DFT results

- indium gallium aluminum antimonide (InGaAlSb3) (Imm2, no. 44): PBE+D3 volume per atom 31.7 Å^3/atom
- pyrite-type RuO2, at p = 6 GPa: DFT-r2SCAN volume per atom 9.3 Å^3/atom [expt.: RuO2 (P42/mnm) at ambient pressure: volume = 10.46 Å³/atom (diffraction)]
- ZrTi6PtSi8 (Pm): DFT-r2SCAN volume per atom 15.2 Å^3/atom
- barium aluminum silicide (Ba3Al2Si2) (Immm, no. 71), +2% equibiaxial strain in (010): PET-OMAD-S (machine-learned potential) volume per atom 31.0 Å^3/atom [expt.: unstrained Ba3Al2Si2 (Immm): volume = 29.86 Å³/atom (diffraction)]
- Cu3AsS4 (Pmn21), +0.8% biaxial strain in the (001) plane: PBEsol+D3(BJ) volume per atom 17.6 Å^3/atom [expt.: unstrained Cu3AsS4 (Pmn21): volume = 18.46 Å³/atom (diffraction)]
- Co2Ag2Al3 (Cm): EAM (force field) (remark: doubtful: it relaxed to a cell whose proportions differ from the given one's by over 8%) volume per atom 15.2 Å^3/atom
- Pb2SSe (R-3m, no. 166): DFT-PBE volume per atom 28.5 Å^3/atom
- NbSSe (P-6m2, no. 187): PBE+D3(BJ) volume per atom 19.9 Å^3/atom
- nickel zirconium phosphide (NiZrP2) (P4/nmm, no. 129): DFT-PBE volume per atom 14.6 Å^3/atom
- titanium tantalum oxide (TiTaO4) (Cmmm, no. 65): DFT-PBE volume per atom 11.4 Å^3/atom
- intermetallic MgGdPb (Pnma, no. 62): PBE+U volume per atom 27.2 Å^3/atom
- chromium zinc germanide (Cr7Zn6Ge2) (Fd-3m, no. 227): DFT-PBE volume per atom 14.8 Å^3/atom